We ran HSE06 on Al₂CuRh (P4/mmm) and found that its volume is 13.2 Å³/atom.
When Co₄Ru₂ScZrC₂ (I4/mmm) is calculated with WC, the density of states within about 0.4 eV of the Fermi level is 0.559 states/eV per atom, the spin polarisation near the Fermi level is -15.42 % and the largest spin moment on one atom is 0.266 μB.
We ran r2SCAN on BaPdAs (P-6m2) and found that its resistivity times mean free path, ρλ (in the basal plane) is 12.87 10⁻¹⁶ Ω m² and its resistivity times mean free path, ρλ (along c) is 103.8 10⁻¹⁶ Ω m².
We ran LDA on YRbS₂ (P6₃/mmc) (+2.25% isotropic strain within the (10-10) plane) and found that its volume is 26.2 Å³/atom. In the lab, unstrained YRbS2 (R-3m) shows a volume of 26.95 Å³/atom (302 K, diffraction).